Computed values

Task: estimate the r2SCAN+D3(BJ)-ATM result for TiNb4 [C2/m].
Answer: volume 18 Å³ per atom

Q: What does MACE-MPA-0 (machine-learned potential) give for Zr5Se5O3 [Cm]?
A: The volume is 21 Å³ per atom.

Task: estimate the HSE06+D3 result for 1T-CaI2.
Answer: volume 42 Å³ per atom

Experiment gives S3Sb2 (Pnma) a volume of 24.37 Å³/atom (diffraction).
Task: estimate the r2SCAN+rVV10 result for S3Sb2 [P2_1/m].
Answer: volume 25 Å³ per atom

Task: estimate the PET-OMAD-S (machine-learned potential) result for LaYAgAl [F-43m].
Answer: volume 25 Å³ per atom

Task: estimate the DFT (r2SCAN) result for Hg2MgSSe5Zn3 [Cm].
Answer: volume 25 Å³ per atom

Task: estimate the DFT (r2SCAN) result for LaMg5Sr4 [P4/mmm].
Answer: volume 36 Å³ per atom

Task: estimate the DFT-PBEsol result for Al8CoPt2Ru5 [I4/mmm].
Answer: volume 13 Å³ per atom

Task: estimate the rev-vdW-DF2 result for GeS2Se6Zr3 [P1].
Answer: volume 25 Å³ per atom

Task: estimate the DFT-PBEsol result for AlC4Ga2GeTa8 [Imm2].
Answer: volume 14 Å³ per atom

Q: What does DFT-PBEsol give for BaIrS6Sr3 [R-3c]?
A: The volume is 24 Å³ per atom.

Task: estimate the hybrid DFT (HSE06) result for Ga7N3Sb4 [R3].
Answer: volume 19 Å³ per atom

Task: estimate the DFT-PBEsol result for AlPd2Y3 [P4/mmm].
Answer: volume 21 Å³ per atom

Q: What does DFT (r2SCAN) give for Hf2MgZr [P4mm]?
A: The volume is 23 Å³ per atom.

Q: What does PET-MAD-S 1.6 (machine-learned potential) give for Mg5Y [R32]?
A: The volume is 25 Å³ per atom.

Experimentally, Al5Co2 (P63/mmc) has a volume of 13.67 Å³/atom (diffraction).
Q: What does EAM (force field) give for Al5Co2 [R-3m] (remark: doubtful: it relaxed to a cell whose proportions differ from the given one's by over 8%)?
A: The volume is 15 Å³ per atom.

Task: estimate the DFT (r2SCAN) result for Nb2PbSn3 [Fdd2].
Answer: volume 23 Å³ per atom

When ZrO2 (P21/c) is measured, the volume is 11.70 Å³/atom (diffraction).
Task: estimate the DFT (r2SCAN) result for cotunnite-type ZrO2 [Pnma].
Answer: volume 10 Å³ per atom

Q: What does DFT (r2SCAN) give for Br5NiRb2 [I4mm]?
A: The volume is 34 Å³ per atom.

Q: What does DFT-PBEsol give for As2BaO8Zr [C2/m]?
A: The volume is 16 Å³ per atom.

Task: estimate the HSE12s result for ZrTi2Co2Si3 [Cmcm].
Answer: volume 14 Å³ per atom

Task: estimate the PET-OMAD-S (machine-learned potential) result for full-Heusler Ru2SiTi.
Answer: volume 13 Å³ per atom

Q: What does DFT-PBEsol give for La4PtNi2Pd [Pmm2]?
A: The volume is 23 Å³ per atom.

Task: estimate the DFT-PBEsol result for Ge2S8SiSn [P2].
Answer: volume 24 Å³ per atom

Q: What does MACE-MPA-0 (machine-learned potential) give for Ta4Mn [I4/m]?
A: The volume is 17 Å³ per atom.

Task: estimate the DFT-PBEsol result for Ag8Cu [R-3].
Answer: volume 16 Å³ per atom

Q: What does DFT (r2SCAN) give for InCdTiCl6 [P312]?
A: The volume is 29 Å³ per atom.

Task: estimate the EAM (force field) result for Pt2NiAgAl6 [P3m1].
Answer: volume 17 Å³ per atom

Task: estimate the rVV10 result for BrCl2LiMg [P2_1/m].
Answer: volume 22 Å³ per atom

Task: estimate the r2SCAN+rVV10 result for BaCo4Rh4Sn8Sr3 [I4mm].
Answer: volume 21 Å³ per atom

Task: estimate the BLYP result for Cd2SeTe [I-42d].
Answer: volume 35 Å³ per atom

Task: estimate the DFT-PBEsol result for AuKSSe [I4/m].
Answer: volume 26 Å³ per atom